## Nb7Fe6 (space group R-3m)
PET-OMat-S (machine-learned potential) results
shear modulus (Hill average): 55.25 GPa
Young's modulus (Hill average): 148.2 GPa
elastic constant C11: 255.2 GPa
elastic constant C12: 133.2 GPa
elastic constant C13: 113.9 GPa
elastic constant C33: 191.5 GPa

## Y<sub>2</sub>La<sub>4</sub>O<sub>9</sub> (space group C2/m)
DFT (PBE) results
shortest distance from La to its first shell of neighbours: 2.342 Å
longest distance from La to its first shell of neighbours: 2.689 Å

## B2 PdMg, uniaxial [001] strain of +1%
AM05 results
density of states within about 0.2 eV of the Fermi level: 0.409 states/eV per atom
energy relative to the unstrained cell: -0.451 meV/atom
uniaxial stress, positive in tension: -0.251 GPa

## CuGaS2 (space group R3m)
DFT (PBE) results
volume: 17.9 Å³ per atom
experimental value: CuGaS2 (I-42d): volume 18.75 Å³/atom (diffraction)